Calculated properties

Q: What does TM give for ordered Ga0.75Al0.25P0.5As0.5 [Fmm2]?
A: The volume is 21.3 Å³/atom.

Task: estimate the r2SCAN+rVV10 result for Ga2Al4N5P [P3m1] (+0.75% biaxial strain in the (11-20) plane).
Answer: volume 12.1 Å³/atom

Q: What does HSE06 give for Bi3 Ca2 Cd2 K4 Sb1 [Fmm2]?
A: The volume is 36.4 Å³/atom.

Task: estimate the LDA result for Ga2AlBAs4 [P-42m].
Answer: volume 19.8 Å³/atom

Task: estimate the PBEsol+D3(BJ) result for Cu1 F2 K1 [I-42d] (remark: doubtful: it relaxed to a cell whose proportions differ from the given one's by over 8%).
Answer: volume 14.4 Å³/atom

Q: What does EAM (force field) give for Au4 Ti1 [I4/m] (+2.4% (110) biaxial strain)?
A: The volume is 17.6 Å³/atom.

Experimentally, O2 Ti1 (P42/mnm) has a volume of 10.41 Å³/atom (diffraction).
Task: estimate the HSE06 result for O2 Ti1 [P2_1/c].
Answer: volume 23.9 Å³/atom

Task: estimate the r2SCAN result for Ag1 Pd2 Sr2 [Immm].
Answer: volume 24.4 Å³/atom

Experimentally, LaCo2Si2 (I4/mmm) has a volume of 16.27 Å³/atom (diffraction).
Task: estimate the HISS result for ThCr2Si2-type LaCo2Si2 [I4/mmm].
Answer: volume 15.6 Å³/atom

Task: estimate the GAM result for Ta3Ga4 [Immm].
Answer: volume 16.3 Å³/atom

In experiments on O1 Pb1 (P4/nmm), the volume is 19.83 Å³/atom (295 K, diffraction).
Q: What does r2SCAN+rVV10 give for O1 Pb1 [Pnma]?
A: The volume is 18.8 Å³/atom.

Task: estimate the PET-MAD-S 1.6 (machine-learned potential) result for I3 In1 Sn1 [C2/m].
Answer: volume 42.0 Å³/atom

Task: estimate the PBEsol result for ordered Al0.5Sc0.5N [C2/m] (-1.5% (100) biaxial strain).
Answer: volume 9.6 Å³/atom

Q: What does HISS give for N5 Ta4 W1 [P-6m2]?
A: The volume is 10.4 Å³/atom.

Task: estimate the PBEsol result for Al1 Ir1 Ni1 Ta1 [R3m].
Answer: volume 14.2 Å³/atom

Q: What does HSE06+D3(BJ) give for ordered AuBr0.5I0.5 [P-42_1m] (uniaxial strain ∥ [110]: +1%) (remark: doubtful: it relaxed to a cell whose proportions differ from the given one's by over 8%)?
A: The volume is 29.0 Å³/atom.